Computed values

With r²SCAN, we obtain for Ba<sub>2</sub>Pd<sub>6</sub>BAs [R-3m] a lattice parameter a of 6.043 Å and a c of 18.54 Å. Calculations on the Si<sub>As</sub> defect in CuZnAs [Cmc2<sub>1</sub>] (1 in 8) with r²SCAN yield a lattice parameter a of 4.117 Å, a unit cell dimension b of 7.132 Å, a c of 7.202 Å, an avg. dopant–NN distance (7 neighbors) of 2.427 Å and a relative change in volume per atom of -0.645 %. Calculations on Ni substituting for Fe in rhombohedral BiFeO3 [R3c] (1 in 6) with r²SCAN yield a lattice parameter a of 5.557 Å, a c of 13.77 Å, an avg. dopant–NN distance (6 neighbors) of 2.040 Å and a relative change in volume per atom of -1.086 %. Calculations on Br substituting for S in KNaS [Pnma] (1 in 8) with r²SCAN yield a lattice parameter a of 7.940 Å, a unit cell dimension b of 4.674 Å, a c of 8.563 Å, an avg. dopant–NN distance (9 neighbors) of 3.296 Å and a relative change in volume per atom of 6.215 %. With PBEsol, we obtain for the Co<sub>Ru</sub> defect in a sheet of RuI<sub>3</sub> (ruthenium(III) iodide) (1 in 8) a lattice parameter a of 6.762 Å, a distance between the outermost atomic planes of 3.042 Å, an avg. dopant–NN distance (6 neighbors) of 2.557 Å and a relative variation of the area per atom of -0.711 %. With r²SCAN, we obtain for MgCo<sub>6</sub>Zn<sub>6</sub> [Immm] a lattice parameter a of 4.838 Å, a unit cell dimension b of 8.381 Å and a c of 8.442 Å. With r²SCAN, we obtain for a vanadium substitutional on titanium in Ti<sub>2</sub>MoCo [Fm-3m] (1 in 16) a lattice parameter a of 6.082 Å, an avg. dopant–NN distance (8 neighbors) of 2.599 Å and a relative change in volume per atom of -0.608 %. Calculations on the Se<sub>Zn</sub> defect in tetragonal spinel ZnV<sub>2</sub>O<sub>4</sub> (1 in 4) with r²SCAN (remark: not the ground state) yield a lattice parameter a of 5.930 Å, a c of 8.687 Å, an avg. dopant–NN distance (4 neighbors) of 2.327 Å and a relative change in volume per atom of 3.964 %. Calculations on PtNi<sub>2</sub>CuAl<sub>4</sub> [P4mm] with r²SCAN yield a lattice parameter a of 2.921 Å, a c of 11.91 Å, a calculated density of 7.908 g/cm3, a mean NN distance of 2.521 Å and a minimum interatomic distance of 2.468 Å. Calculations on the I<sub>Te</sub> defect (site 1 of 4) in ordered Hf<sub>0.5</sub>Zr<sub>0.5</sub>TaTe<sub>4</sub> [P-3m1] (1 in 24) with r²SCAN+D3(BJ) yield a lattice parameter a of 3.846 Å, a c of 27.18 Å, an avg. dopant–NN distance (3 neighbors) of 2.988 Å and a relative change in volume per atom of 0.701 %. Calculations on Se substituting for S in Ba2SH2 [P-3m1] (1 in 6) with HSE06 yield a lattice parameter a of 4.515 Å, a c of 7.346 Å, an avg. dopant–NN distance (6 neighbors) of 3.245 Å and a relative change in volume per atom of 0.944 %. With r²SCAN, we obtain for Ba<sub>2</sub>Si (dibarium silicide) [P31m] a lattice parameter a of 8.741 Å and a c of 5.196 Å. Calculations on the Si<sub>Ti</sub> defect (8-fold site) in Ti<sub>5</sub>Sn<sub>3</sub> [P6<sub>3</sub>/mcm] (1 in 20) with r²SCAN yield a lattice parameter a of 8.061 Å, a c of 5.379 Å, an avg. dopant–NN distance (8 neighbors) of 2.777 Å and a relative change in volume per atom of -0.330 %. Calculations on the Zr<sub>Nb</sub> defect in NbOI<sub>3</sub> (niobium oxytriiodide) [C2] (1 in 6) with r²SCAN+rVV10 yield a lattice parameter a of 14.69 Å, a unit cell dimension b of 3.868 Å, a c of 12.74 Å, an avg. dopant–NN distance (2 neighbors) of 2.031 Å and a relative change in volume per atom of 0.407 %. Calculations on the Sn<sub>Al</sub> defect (5-fold site) in Ca<sub>2</sub>Pt<sub>4</sub>Al<sub>3</sub>Si [P-4m2] (1 in 12) with r²SCAN yield a lattice parameter a of 4.179 Å, a c of 10.54 Å, an avg. dopant–NN distance (5 neighbors) of 2.656 Å and a relative change in volume per atom of 1.238 %. With HSE06, we obtain for the N<sub>O</sub> defect (site 2 of 3) in BaO<sub>6</sub>Cl<sub>2</sub> [Fdd2] (1 in 24) a lattice parameter a of 11.97 Å, a unit cell dimension b of 13.44 Å, a c of 7.811 Å, an average distance from the dopant site to its nearest neighbor of 1.487 Å and a relative change in volume per atom of 0.671 %. Calculations on β-PtO2 [Pnnm] with r²SCAN yield a lattice parameter a of 4.511 Å, a unit cell dimension b of 4.530 Å and a c of 3.147 Å. Experiment gives it a = 4.484, b = 4.539, c = 3.136 Å (experimental value quoted from Range et al. 1987, on the paper's own axes). Calculations on the Te<sub>P</sub> defect in CrCoP [Pnma] (1 in 8) with PBEsol yield a lattice parameter a of 5.732 Å, a unit cell dimension b of 3.527 Å, a c of 6.693 Å, an avg. dopant–NN distance (9 neighbors) of 2.494 Å and a relative change in volume per atom of 5.330 %. With r²SCAN, we obtain for Al substituting for Mo in D019 MoCo3 [P63/mmc] (16.7% Al) a lattice parameter a of 5.050 Å, a c of 4.061 Å, an avg. dopant–NN distance (12 neighbors) of 2.527 Å and a relative change in volume per atom of -1.136 %. With r²SCAN, we obtain for Li<sub>2</sub>MnSnSe<sub>4</sub> [I-4] a lattice parameter a of 5.956 Å and a c of 11.52 Å. Calculations on Ba<sub>3</sub>Sc<sub>2</sub>HfO<sub>9</sub> [P-3m1] with r²SCAN yield a lattice parameter a of 5.910 Å and a c of 7.252 Å. Calculations on Bi substituting for Ti in ilmenite NiTiO3 [R-3] (25% Bi) with PBEsol (remark: not the ground state) yield a lattice parameter a of 5.116 Å, a c of 13.63 Å, an avg. dopant–NN distance (6 neighbors) of 2.345 Å and a relative change in volume per atom of 5.200 %. Calculations on Pd2Ag2Al [I4/mmm] with r²SCAN yield a lattice parameter a of 2.910 Å and a c of 18.32 Å. Calculations on S incorporated on the Te sublattice in stannite Cu2HgSnTe4 (site fraction 1/16) with r²SCAN yield a lattice parameter a of 6.225 Å, a c of 12.25 Å, an avg. dopant–NN distance (4 neighbors) of 2.455 Å and a relative change in volume per atom of -2.010 %. Calculations on the Se<sub>S</sub> defect in AgCNS [Pnnm] (25% Se) with HSE06 yield a lattice parameter a of 7.288 Å, a unit cell dimension b of 11.53 Å, a c of 4.321 Å, an average distance from the dopant site to its nearest neighbor of 1.814 Å and a relative change in volume per atom of 2.769 %. With r²SCAN, we obtain for Ga substituting for Rh in Rh3Se8 [R-3] (1 in 9) a lattice parameter a of 8.607 Å, a c of 10.34 Å, an avg. dopant–NN distance (6 neighbors) of 2.609 Å and a relative change in volume per atom of 1.231 %. Calculations on Ir substituting for Se (site 1 of 2) in γ-InSe [R3m] (12.5% Ir) with r²SCAN+D3(BJ) yield a lattice parameter a of 4.083 Å, a c of 22.55 Å, an avg. dopant–NN distance (3 neighbors) of 2.614 Å and a relative change in volume per atom of -8.200 %. With PBEsol, we obtain for the Ge<sub>P</sub> defect (site 2 of 2) in ordered InP<sub>0.6</sub>As<sub>0.4</sub> [C2/m] (1 in 9) a lattice parameter a of 6.748 Å, a unit cell dimension b of 3.912 Å, a c of 16.39 Å, an avg. dopant–NN distance (6 neighbors) of 2.846 Å and a relative change in volume per atom of 0.876 %. With r²SCAN, we obtain for Ga<sub>2</sub>Al<sub>4</sub>AsSb<sub>5</sub> [Pmm2] a lattice parameter a of 4.304 Å, a unit cell dimension b of 12.93 Å and a c of 6.064 Å. With r²SCAN+D3(BJ), we obtain for Al4S4TeSe [Cm] (remark: doubtful: two programs disagree under rev-vdW-DF2) a lattice parameter a of 20.60 Å. Calculations on the N<sub>O</sub> defect (site 2 of 3) in ZnTa<sub>2</sub>O<sub>6</sub> (zinc tantalate) [Imm2] (1 in 24) with r²SCAN yield a lattice parameter a of 5.631 Å, a unit cell dimension b of 7.524 Å, a c of 5.142 Å, an avg. dopant–NN distance (2 neighbors) of 1.982 Å and a relative change in volume per atom of 0.450 %. With PBEsol, we obtain for MnFeS<sub>3</sub> [P2<sub>1</sub>/m] a lattice parameter a of 5.684 Å, a unit cell dimension b of 3.234 Å, a c of 7.859 Å, a calculated density of 4.859 g/cm3, a mean NN distance of 2.230 Å and a conventional unit cell angle β of 101.6 degrees.